{"compound": "stannite silver zinc tin sulfide", "system": "Te(S) defect, 1-in-16 replacement", "method": "DD-RSH-CAM", "computed largest energy gap near the Fermi level [eV]": 1.224, "computed occupied-unoccupied gap [eV]": 1.224}
{"compound": "Cu₂Nb₈O₂₁", "space_group": "C2/m, monoclinic", "system": "Ge(O) defect (site 3 of 8), 1-in-21 replacement", "experiment": "undoped Cu2Nb8O21 (C2/m): band gap = 1.65 eV (powder, UV-vis diffuse reflectance)", "method": "r²SCAN", "computed largest energy gap near the Fermi level [eV]": 0.658, "computed occupied-unoccupied gap [eV]": 0.658}
{"compound": "wolframite-type magnesium molybdate", "space_group": "P2/c, monoclinic", "system": "Sb(Mo) defect, 1-in-4 replacement", "experiment": "MgMoO4 (C2/m): optical gap = 4.97 eV (the energy at which the edge's Urbach tails converge, from 100 to 500 K, by optical absorption, on a single crystal)", "method": "PBEsol", "computed largest energy gap near the Fermi level [eV]": 2.403, "computed occupied-unoccupied gap [eV]": 0.000}
{"compound": "H₃NO₆Sr₂", "space_group": "P6̄2m, hexagonal", "system": "Si(N) defect, 16.7% Si substitution", "method": "HSE06", "computed largest energy gap near the Fermi level [eV]": 4.639, "computed occupied-unoccupied gap [eV]": 0.338, "cell spin magnetic moment [Bohr magnetons]": 1, "maximum spin magnetic moment on a single atom [Bohr magnetons]": 0.221}
{"compound": "AlGa₂In₃N₆", "space_group": "R3, rhombohedral", "method": "DD-r2SCANH", "computed largest energy gap near the Fermi level [eV]": 2.026, "computed occupied-unoccupied gap [eV]": 2.026}
{"compound": "AuO₂PoRb₅", "space_group": "P4/mmm, tetragonal", "method": "HSE06", "computed largest energy gap near the Fermi level [eV]": 2.226, "computed occupied-unoccupied gap [eV]": 2.226}
{"compound": "As₃Ga₂In₅P₄", "space_group": "Cm, monoclinic", "method": "r2SCAN+rVV10", "computed largest energy gap near the Fermi level [eV]": 0.288, "computed occupied-unoccupied gap [eV]": 0.288}
{"compound": "Bi₂Cs₃K₂Rb", "space_group": "P3m1, trigonal", "system": "Ba(Rb) defect, 1-in-4 replacement", "method": "HSE06", "computed largest energy gap near the Fermi level [eV]": 0.282, "computed occupied-unoccupied gap [eV]": 0.000}
{"compound": "ordered In₀.₆₂₅Al₀.₃₇₅N", "space_group": "Pm, monoclinic", "system": "O(N) defect (site 1 of 6), 1-in-16 replacement", "method": "LDA", "computed largest energy gap near the Fermi level [eV]": 0.871, "computed occupied-unoccupied gap [eV]": 0.000}
{"compound": "tristrontium aluminate (Sr₃Al₂O₆)", "space_group": "I4/mmm, tetragonal", "system": "S(O) defect (next to 2 Al), 1-in-24 replacement", "experiment": "undoped Sr3Al2O6 (Pa-3): band gap = 6.3 eV", "method": "HSE06", "computed largest energy gap near the Fermi level [eV]": 2.888, "computed occupied-unoccupied gap [eV]": 2.888}
{"compound": "SSb₆Te₈", "space_group": "Cm, monoclinic", "method": "B3LYP", "computed largest energy gap near the Fermi level [eV]": 1.077, "computed occupied-unoccupied gap [eV]": 1.077}
{"compound": "SrZrO3", "space_group": "Pnma", "method": "DD-PBE0", "computed largest energy gap near the Fermi level [eV]": 5.930, "computed occupied-unoccupied gap [eV]": 5.930}
{"compound": "Mg2Cd3HgTe6", "space_group": "P3m1", "method": "HSE06", "computed largest energy gap near the Fermi level [eV]": 1.283, "computed occupied-unoccupied gap [eV]": 1.283}
{"compound": "MoS₇TeW₃", "space_group": "P3m1, trigonal", "system": "Se(Te) defect, 1-in-4 replacement", "method": "HSE06+D3(BJ)", "computed largest energy gap near the Fermi level [eV]": 0.884, "computed occupied-unoccupied gap [eV]": 0.884}
{"compound": "MgHg3SeTe3", "space_group": "R3m", "system": "As substituting for Te (next to 1 Hg and 3 Mg), 1 in 12", "method": "HSE06", "computed largest energy gap near the Fermi level [eV]": 0.222, "computed occupied-unoccupied gap [eV]": 0.000}
{"compound": "Zn8S7Se", "space_group": "P-4m2", "method": "evGW0@r2SCAN", "computed largest energy gap near the Fermi level [eV]": 3.415, "computed occupied-unoccupied gap [eV]": 3.415}
{"compound": "GaGeSe", "space_group": "R-3m", "system": "neutral Ge interstitial, 24-atom cell", "method": "HSE06+D3(BJ)", "computed largest energy gap near the Fermi level [eV]": 0.414, "computed occupied-unoccupied gap [eV]": 0.000}
{"compound": "Pb₇SeTe₆", "space_group": "I4/mmm, tetragonal", "system": "neutral v(Pb) defect (site 3 of 4), 28-atom host supercell", "method": "AM05", "computed largest energy gap near the Fermi level [eV]": 0.364, "computed occupied-unoccupied gap [eV]": 0.364}
{"compound": "CoGaLiTa", "space_group": "F4̄3m, cubic", "system": "Mo(Ta) defect, 1-in-8 replacement", "method": "HSE06", "computed largest energy gap near the Fermi level [eV]": 0.931, "computed occupied-unoccupied gap [eV]": 0.000, "cell spin magnetic moment [Bohr magnetons]": 1, "maximum spin magnetic moment on a single atom [Bohr magnetons]": 0.635}
{"compound": "CaO₆TeZn₂", "space_group": "R3, rhombohedral", "system": "S(O) defect (site 1 of 2), 1-in-24 replacement", "method": "HISS", "computed largest energy gap near the Fermi level [eV]": 4.187, "computed occupied-unoccupied gap [eV]": 4.187}
{"compound": "Ga₃In₂P₃S₃", "space_group": "Pm, monoclinic", "system": "neutral v(P) defect (next to 4 Ga), 33-atom host supercell", "method": "DD-RSH-CAM", "remark": "doubtful: the k-mesh, or the interpolation on it, may be too coarse", "computed largest energy gap near the Fermi level [eV]": 1.165, "cell spin magnetic moment [Bohr magnetons]": 0.000, "maximum spin magnetic moment on a single atom [Bohr magnetons]": 0.000}
{"compound": "KCaCl3", "space_group": "Cmcm", "system": "Sr substituting for Ca, 1 in 6", "method": "DD-r2SCANH", "remark": "doubtful: the step to a band edge, which was taken from another method's bands, may not hold here", "computed largest energy gap near the Fermi level [eV]": 8.802, "computed occupied-unoccupied gap [eV]": 8.802}
{"compound": "zirconium disulfide (ZrS₂)", "space_group": "P6₃mc, hexagonal", "experiment": "ZrS2 (phase not stated): band gap = 1.68 eV (single crystal, 298 K, indirect, E perpendicular to c, optical transmission)", "method": "M11", "computed largest energy gap near the Fermi level [eV]": 6.402, "computed occupied-unoccupied gap [eV]": 6.402}
{"compound": "Al₂CNOSc", "space_group": "R3̄m, rhombohedral", "system": "La(Sc) defect (next to 6 C), 1-in-6 replacement", "method": "PBE0", "computed largest energy gap near the Fermi level [eV]": 1.474, "computed occupied-unoccupied gap [eV]": 1.474}
{"compound": "InGa2AlSe4", "space_group": "P3m1", "method": "HSE06+D3(BJ)", "computed largest energy gap near the Fermi level [eV]": 1.553, "computed occupied-unoccupied gap [eV]": 1.553}
{"compound": "Ca₅Ge₃O₁₁", "space_group": "P1̄, triclinic", "system": "Ga(Ge) defect (site 2 of 3), 1-in-6 replacement", "method": "DD-r2SCANH", "remark": "doubtful", "computed largest energy gap near the Fermi level [eV]": 4.364}
{"compound": "GeMg₂O₈Si₂", "space_group": "C2/m, monoclinic", "system": "neutral Ge(Si) defect, 26-atom host supercell", "method": "r²SCAN", "computed largest energy gap near the Fermi level [eV]": 3.587, "computed occupied-unoccupied gap [eV]": 3.587}
{"compound": "lead chloride (PbCl₂)", "space_group": "Fm3̄m, cubic", "system": "neutral Pbᵢ defect, 24-atom host supercell", "experiment": "PbCl2 (Pnma): band gap = 4.86 eV (probably a direct gap, at an unstated temperature, from optical spectra, on microcrystals embedded in NaCl)", "method": "HSE06", "computed largest energy gap near the Fermi level [eV]": 1.954, "computed occupied-unoccupied gap [eV]": 1.266}
{"compound": "Rb5H3Cl2", "space_group": "C2/m", "system": "neutral H vacancy (6-fold site), 30-atom cell", "method": "DD-r2SCANH", "computed largest energy gap near the Fermi level [eV]": 2.891, "computed occupied-unoccupied gap [eV]": 2.776, "cell spin magnetic moment [Bohr magnetons]": 1, "maximum spin magnetic moment on a single atom [Bohr magnetons]": 0.018}
{"compound": "rock-salt cadmium sulfide", "system": "Er(Cd) defect, 1-in-16 replacement", "experiment": "undoped CdS (hexagonal, P63mc): band gap = 2.53 eV", "method": "r²SCAN", "computed largest energy gap near the Fermi level [eV]": 0.709, "computed occupied-unoccupied gap [eV]": 0.000}
{"compound": "Cu₂S₃Si", "space_group": "Cmc2₁, orthorhombic", "system": "Te(S) defect (next to 3 Cu and 1 Si), 1-in-18 replacement", "experiment": "undoped Cu2S3Si (phase not stated): band gap = 2.56 eV", "method": "LDA", "computed largest energy gap near the Fermi level [eV]": 1.089, "computed occupied-unoccupied gap [eV]": 1.089}
{"compound": "AuO", "space_group": "P21/c", "method": "PBE0", "computed largest energy gap near the Fermi level [eV]": 1.598, "computed occupied-unoccupied gap [eV]": 1.598}